First-principles data

With r²SCAN+D4, we obtain for antimony trisulfide (Sb2S3) [R-3m, No. 166] (+1.5% biaxial strain in the (0001) plane, other dimensions held) a strain energy of 4.227 meV atom⁻¹ and a half-trace of the in-plane stress tensor (compression negative) of 1.841 GPa.
Calculations on ZrSi2C3 [I-4m2, No. 119] with PBEsol (remark: doubtful: the gap is so narrow that the bands may be inverted) yield a me* of 0.27 m₀.
Calculations on GaAlSb2 [C2/m, No. 12] (+1% biaxial strain in the (001) plane) with revPBE (remark: doubtful: the k-mesh, or the interpolation on it, may be too coarse) yield a N(E) within ~0.2 eV of EF of 0.354 states/eV per atom and a mean carrier speed at the Fermi energy of 9.598 10⁵ m/s.
With PBE, we obtain for hcp gold [P63/mmc, No. 194] (+1% biaxial strain in the (11-20) plane) (remark: without LO-TO splitting) a highest Γ-point phonon frequency of 128 cm^-1.
With r2SCAN, we obtain for 1:2 ordered perovskite barium magnesium niobate (-3.6% uniaxial strain along [0001], other dimensions held) a mean nearest-neighbour distance of 2.139 Å, a d_min(Nb–first shell) of 1.915 Å and a longest Nb–neighbour distance in the first coordination sphere of 2.075 Å.
With PET-OMAD-S (machine-learned potential), we obtain for Pt2Mo-type VNi2 [Immm, No. 71] (-1.5% biaxial strain in the (100) plane, other dimensions held) a strain energy of 8.463 meV atom⁻¹ and a half-trace of the in-plane stress tensor (compression negative) of -8.456 GPa.
With AM05, we obtain for In5PAs4 [I-4, No. 82] (remark: doubtful: it includes the strain energy of another functional's geometry) a formation energy per atom of -0.21 eV/atom.
Calculations on cobalt antimony sulfide (CoSbS) [P213, No. 198] with PET-OMAD-S (machine-learned potential) yield an average volume per atom of 15.9 A^3/atom. Experiment gives CoSbS (Pmn21) a volume of 17.15 Å³/atom (diffraction).